Within PET-MAD-S 1.6 (machine-learned potential), TaTi2Mo13 (P4/mmm) is found to have a V/N of 15.8 Å³ per atom. Within MACE-MPA-0 (machine-learned potential), ordered Sn2ZnS1.5Se1.5 (C2/m) (3 GPa) is found to have a V/N of 22.6 Å³ per atom. Within hybrid DFT (HSE06), Ga2AlB2As5 (R3m) (ordered R3m structure with 30% unlike-atom pairs) is found to have a V/N of 19.0 Å³ per atom. Within DFT (r2SCAN), MgZnSe2 (I-42d) is found to have a V/N of 24.4 Å³ per atom. Within DFT (r2SCAN), Mg5SSeTe3 (R3m) (-2.4% uniaxial strain along [1-100]) is found to have a V/N of 29.5 Å³ per atom. IrRu8 (I4/mmm) was studied in SevenNet-l3i5 (machine-learned potential), where its V/N equals 14.0 Å³ per atom. CrMoFe2As4 (Pm) was studied in PET-OMat-S (machine-learned potential), where its V/N equals 15.0 Å³ per atom. Within DFT (r2SCAN), La2Mo4O15 (P21/c) (-0.5% (001) biaxial strain) is found to have a V/N of 14.7 Å³ per atom. La2Te2S (R-3m) (+3% (0001) biaxial strain) was studied in HSE06+D3, where its V/N equals 37.0 Å³ per atom. CoRhAl4 (Cmmm) was studied in DFT (PBEsol), where its V/N equals 13.3 Å³ per atom. Within r2SCAN+D3(BJ), ZrSn2S6 (R-3) is found to have a V/N of 23.2 Å³ per atom. Au3Mg4 (I4/mmm) was studied in hybrid DFT (HSE06), where its V/N equals 18.7 Å³ per atom. Within DFT (r2SCAN), CaMgMo2N6 (P1) (+1% (010) biaxial strain) is found to have a V/N of 14.2 Å³ per atom. C4H6N2S2Sn (Pmmn) (4 GPa) was studied in SevenNet-0+D3(BJ) (machine-learned potential), where its V/N equals 11.1 Å³ per atom. Experiment gives C4H6N2S2Sn (Pmmn) at ambient pressure a volume of 13.92 Å³/atom (174 K, diffraction). Within DFT (PBEsol), ordered Hf1.5Zr1.5N (R32) (9 GPa) is found to have a V/N of 16.4 Å³ per atom. ZrCrW (P-4m2) was studied in DFT (r2SCAN), where its V/N equals 16.8 Å³ per atom. ordered In0.5Ga0.5Se (P4/mmm) was studied in DFT (LDA), where its V/N equals 22.0 Å³ per atom. Within DFT (PBEsol), TiCu6Al6 (Immm) is found to have a V/N of 13.4 Å³ per atom. Sr4CaZn (P4/mmm) was studied in PET-OMAD-S (machine-learned potential), where its V/N equals 41.6 Å³ per atom. Within PET-OMAD-S+D3(BJ) (machine-learned potential), SbN9 (R-3) (2 GPa) is found to have a V/N of 12.2 Å³ per atom. BaLa2FeS5 (I4/mcm) (NM calculation) was studied in hybrid DFT (HSE06), where its V/N equals 23.6 Å³ per atom. Within DFT (PBEsol), Cr3Al2B2 (Cmmm) (remark: not the ground state) is found to have a V/N of 10.4 Å³ per atom. Within DFT (r2SCAN), ordered Cd0.25Hg0.75S (R3m) (-1.2% [11-20] uniaxial strain) is found to have a V/N of 25.9 Å³ per atom. TaVSn2Se8 (P-1) was studied in r2SCAN+rVV10, where its V/N equals 24.5 Å³ per atom.